At the MACE-MPA-0 (machine-learned potential) level, monoclinic SnSi11 [Cm] (remark: without LO-TO splitting) shows a highest Γ-point phonon frequency of 428 1/cm.

According to DFT-PBEsol, orthorhombic In5Sb4Bi [Imm2] (+0.75% biaxial strain parallel to (001)) has a lattice parameter a of 4.693 Å, a lattice parameter b of 23.37 Å, a c-axis lattice parameter of 6.479 Å, a crystal density of 5.937 g cm⁻³, an average nearest-neighbor distance ⟨d_NN⟩ of 2.837 Å and a shortest In–neighbor distance in the first coordination shell of 2.829 Å.

As measured, MgSiN2 (Pna21) has a smallest direct gap of 6.35 eV (film, optical transmittance). According to HSE06@PBE, orthorhombic MgSiN2 [Pna21] (+3% uniaxial strain along [100]) has a calculated direct band gap of 5.781 eV.

At the DFT (LDA) level, a sheet of Nb2S3Se (+1.2% biaxial strain in its plane) shows a N(E) within ~0.2 eV of E_F of 0.823 states/eV per atom, a strain energy per atom of 3.408 meV/atom and an average in-plane stress (tensile positive) of 1.641 N/m.

Measurements on Cu2O (Pn-3m) find a longitudinal speed of sound of 4.5 km/s (single crystal) and a Debye temperature of 188 K. According to DFT-PBEsol, cuprite (copper(I) oxide) (remark: doubtful) has a longitudinal sound velocity v_l (polycrystalline) of 4.848 km/s, an isotropic aggregate V_S of 0.830 km/s and a Debye temperature from elastic constants of 121.6 K.

At the MACE-MPA-0 (machine-learned potential) level, cubic TaNbCo6 [Fm-3m] shows a volume per atom of 12.2 Å3/atom.

Experimentally, Al0.5In0.5N (alloy, wurtzite, P63mc) has an optical gap of 2.56 eV (film, sputtered on sapphire, degenerate n-type 10^20-10^21 cm-3, Burstein-Moss shifted). According to GW (G0W0@PBE), trigonal InAlN2 [P3m1] (+1.6% biaxial strain parallel to (0001)) has a calculated direct band gap of 1.818 eV.

At the DFT-PBEsol level, AgSn [Pm-3m] shows a N(E) within ~0.2 eV of E_F of 0.356 states/eV per atom and a total energy with respect to the P3m1 structure of 3.07 meV/atom.